- InPtSc2 [P4/mmm]: DFT (r2SCAN) nearest neighbours (Sc–Pt) 2.83 Å, nearest neighbours (Sc–In) 3.13 Å
- Cl6PaRb [R-3m]: r²SCAN with spin–orbit coupling r2SCAN gap with the coupling 2.48 eV
- Cs3Pm2AcTe6 [C2/m]: r²SCAN+rVV10 shifted to the HSE06 gap refractive index at long wavelengths 2.42, electronic permittivity 5.84, refractive index at 589 nm 2.69, birefringence at long wavelengths 0.110, birefringence at 589 nm 0.201, onset of direct absorption at 1 per μm 2.67 eV
- MoRu3 [P63/mmc]: DFT (r2SCAN) volume 14.0 Å³/atom
- Au6Cu5Zn [P2/m]: DFT (r2SCAN) formation energy -0.09 eV/atom
- AuCa3Sb2 [Pnma]: r²SCAN+rVV10 magnetisation 0.061 T, spin polarisation at Fermi level 12 %
- Ba2MgPt4Sn3 [P-4m2]: DFT (r2SCAN) field gradient Vzz (Ba) -3.21 ×10²¹ V/m², field gradient's asymmetry (Ba) 0.12, quadrupole coupling size (Ba) 18.3 MHz, highest NQR line (Ba) 9.19 MHz, field gradient Vzz (Mg) 1.26 ×10²¹ V/m², field gradient's asymmetry (Mg) 0.00
- C11H12Cl3N2O2PS [P-1]: r²SCAN+rVV10 shifted to the HSE06 gap refractive index at long wavelengths 1.77, electronic permittivity 3.13, refractive index at 589 nm 1.81, birefringence at long wavelengths 0.199, birefringence at 589 nm 0.229, Abbe number 25
- BaCl4Mn [I41/amd]: r²SCAN+U+rVV10 hole mass (in the ab plane) 3.0 m_e
- F7MnSc [P21]: r²SCAN+U energy above hull 0.0 meV/atom, density 3.59 g/cm³
- ordered In0.75Ga0.25P [P-43m]: hybrid DFT (HSE06) theoretical least direct gap 1.57 eV, theoretical band gap with spin-orbit coupling 1.54 eV; vs expt.: In0.75Ga0.25P (P63mc): band gap 1.6 eV (nanostructure, 10 K, photoluminescence assigned to band-to-band emission)
- Ge4Ta3U2 [Pnma]: DFT (r2SCAN) formation energy -0.48 eV/atom
- Ca2Cu3PdSn4 [P-4m2]: DFT (r2SCAN) states at the Fermi level 0.42 per eV per atom
- Al3AuCa2Ga4 [P-4m2]: DFT (r2SCAN) mean Bader charge (Ca) 1.39 e, mean Bader charge (Au) -1.24 e, mean Bader charge (Ga) -1.20 e, mean Bader charge (Al) 1.08 e
- Nb6PtRh [Pm-3]: DFT (r2SCAN) (remark: metallic, and in good metals electrons carry most of the heat) bulk over shear modulus 2.37, longitudinal sound speed 5.69 km/s, transverse sound speed 2.96 km/s, mean sound speed 3.31 km/s, Debye temperature 382 K, minimum lattice thermal conductivity 0.97 W/(m K)
- LaRuScSi2 [I-4m2], Ru-99 Moessbauer spectrometry: DFT (r2SCAN) isomer shift against Ru metal (Ru) -0.36 mm/s, quadrupole coupling (Ru) -0.15 mm/s, field gradient Vzz (Ru) -1.92 ×10²¹ V/m², field gradient's asymmetry (Ru) 0.00
- PdAs2F8 [C2/m]: r²SCAN+rVV10 density 4.08 g/cm³
- S3SmTm [Pnma]: hybrid DFT (HSE06) (remark: 4f levels left out) theoretical least direct gap 1.49 eV
- GeSb6Ti10 [P-31m]: DFT (r2SCAN) elastic constant (C11) 227 GPa, elastic constant (C12) 87.7 GPa, elastic constant (C13) 58.9 GPa, elastic constant (C33) 241 GPa, elastic constant (C44) 54.8 GPa, elastic constant (C15) 14.8 GPa
- GaIn4IrY [P4/mmm]: DFT (r2SCAN) permittivity at 633 nm (ε1) -1.2, permittivity at 633 nm (ε2) 25
- AlLaPd [Pnma]: DFT (r2SCAN) states at the Fermi level 0.30 per eV per atom
- MnPd3Pt4 [I4/mmm]: DFT (r2SCAN) site moments (Mn) 4.09 μB, site moments (Pt) 0.26 μB
- rubidium monofluorophosphate (Rb2PO3F) [Pnma]: DFT (r2SCAN) bulk modulus 29 GPa
- Y2Co5Ga2 [R-3m]: DFT (r2SCAN) elastic constant (C11) 193 GPa, elastic constant (C12) 91.0 GPa, elastic constant (C13) 74.7 GPa, elastic constant (C33) 225 GPa, elastic constant (C44) 56.7 GPa, elastic constant (C14) 13.4 GPa
- attakolite (Al4CaH5MnO20P3Si): r²SCAN+U largest spin moment within a sphere 4.22 μB
- AsMgPd4Pt [P4/mmm]: DFT (r2SCAN) states at the Fermi level per eV per atom of its element (Pd 4d) 0.18, states at the Fermi level per eV per atom of its element (Pt 5d) 0.18, states at the Fermi level per eV per atom of its element (As 4s) 0.046, states at the Fermi level per eV per atom of its element (As 4p) 0.31
- Sr2BiSe4 [Pbam]: r²SCAN+rVV10 interband ε2 (0.5 eV) 9.5, interband ε2 (0.75 eV) 12, interband ε2 (1 eV) 8.8, interband ε2 (1.25 eV) 5.2, interband ε2 (1.5 eV) 2.7, interband ε2 (2 eV) 1.4
- Hf2ZrV9 [R-3m]: DFT (r2SCAN) magnetisation 0.017 T, spin polarisation at Fermi level -16 %
- CaPt3Si2 [C2/m]: DFT (r2SCAN) volume 16.8 Å³/atom
- GaV11 [Immm]: DFT (r2SCAN) formation energy -0.09 eV/atom
- Ag2Au6Mn [C2/m]: DFT (r2SCAN) site moments (Mn) 4.32 μB
- NbS2Se2Tl3 [Fmm2]: r²SCAN+rVV10 electrons per atom (filled shells, S 3p) 4.5, band centre from the valence band top (filled shells, S 3p) -2.24 eV